Computed values

DFT-PBE gives RbNaFe2O4 (C2) a calculated minimum direct energy gap of 1.56 eV.
r2SCAN+U predicts that Li2Mn9O16 (P-4) has a ρ of 4.42 g/cc and a formation energy ΔEcp relative to the most competing phases of 55 meV per atom.
DFT (r2SCAN) gives MnSbO4 (I4_1md) a maximum local magnetic moment of 3.42 Bohr magnetons and an energy by which FM order is favored over the best competing order of 55.8 meV per magnetic atom.
DFT-PBE gives YCo4Ni (P6/mmm) a magnetization M of 1.00 Bohr magnetons per atom.
DFT (r2SCAN) predicts that Na2NiCoO4 (P2/c) has a heat of formation of -1.49 eV/atom.
hybrid DFT (HSE06) gives Hg7Ga11Ge7P25 (P1) a calculated minimum direct energy gap of 1.40 eV.
DFT (r2SCAN) predicts that SrAlSbTe4 (Pmma) has a heat of formation of -0.72 eV/atom.
DFT (r2SCAN) predicts that Ba2NiIrO6 (R-3m) has an exchange splitting of the conduction band minimum of 0.36 eV.
DFT (r2SCAN) gives Sc2Mg2Ru (I4/mmm) a magnetization M of 0.00 Bohr magnetons per atom.
hybrid DFT (HSE06) predicts that Na2Si2O5 (C2) has a magnetization M of 0.00 Bohr magnetons per atom.
DFT (r2SCAN) gives Mg(BF4)Br (P4_2/mmc) a calculated energy band gap of 5.34 eV.
DFT (r2SCAN) predicts that Pb2NiTeO6 (C2/m) has a ρ of 9.12 g/cc, a formation energy ΔEcp relative to the most competing phases of 49 meV per atom and an E_coh per atom of 4.16 eV/atom.
hybrid DFT (HSE06) gives Y2BiS3Cl3 (Pmmn) a calculated minimum direct energy gap of 2.79 eV.
hybrid DFT (HSE06) gives Sr2MnO3F (P4/nmm) a heat of formation of -2.81 eV/atom.
r2SCAN+U predicts that K2NaNi3O6 (C2/m) has a heat of formation of -1.25 eV/atom.
DFT-PBE predicts that perovskite SmRhO3 has an atomic volume of 12.1 A^3/atom. As measured, it has a volume of 11.81 Å³/atom (294 K, diffraction).
HSEsol gives CsAgPdCl6 (F-43m) a calculated minimum direct energy gap of 1.21 eV, a ρ of 3.84 g/cc and a formation energy ΔEcp relative to the most competing phases of 89 meV per atom.
r2SCAN+rVV10 predicts that Ba2ThAs2 (R-3m) has a magnetization M of 0.00 Bohr magnetons per atom.
DFT (r2SCAN) predicts that SrYbAg2Sb2 (P3m1) (no spin) has a K0 of 49 GPa.
hybrid DFT (HSE06) predicts that LiPO2F2 (Cmcm) has a calculated energy band gap of 7.84 eV.
r2SCAN+U gives NaTi2O4 (P2/m) a maximum local magnetic moment of 0.64 Bohr magnetons and a saturation magnetization of 0.00 T.
DFT (r2SCAN) predicts that zircon-type TbVO4 has a heat of formation of -3.32 eV/atom.
DFT (r2SCAN) predicts that Gd10Mg4Zn5 (I4/m) has a heat of formation of -0.15 eV/atom.
r2SCAN+rVV10 predicts that NaBiF6 (R-3) has an atomic volume of 14.7 A^3/atom. Measurements on it find a volume of 16.36 Å³/atom (diffraction).
DFT-PBE gives LuFeH3 (Cmcm) a maximum local magnetic moment of 0.67 Bohr magnetons, a saturation magnetization of 0.00 T, an absolute value of the spin polarization at EF of 0.0 % and an energy by which FM order is favored over the best competing order of -3 meV per magnetic atom.
hybrid DFT (HSE06) gives Ti3Pt4Sb4 (I-42m) a calculated minimum direct energy gap of 1.71 eV.
DFT (r2SCAN) gives RDP (RbH2PO4) (I-42d) a magnetization M of 0.00 Bohr magnetons per atom.
DFT (r2SCAN) gives half-Heusler TaCoSn (F-43m) a magnetization M of 0.00 Bohr magnetons per atom.
the RPA on the volume (on PBEsol's orbitals) gives Li2ThN2 (P-3m1) a volume in the random-phase approximation of 13.04 A^3/atom. Measurements on Li2ThN2 (P-3) find a volume of 13.11 Å³/atom (diffraction).
r2SCAN+rVV10 predicts that CsPaS3 (P6_3/mmc) has a ρ of 4.82 g/cc, a formation energy ΔEcp relative to the most competing phases of 26 meV per atom and an E_coh per atom of 5.19 eV/atom.
DFT (r2SCAN) predicts that KHg2Tl (P6_3/mmc) has a magnetization M of 0.00 Bohr magnetons per atom.
DFT (r2SCAN) predicts that CuMn5Ge2O12 (P1) (remark: the magnetic order is undecided) has a magnetization M of 0.00 Bohr magnetons per atom.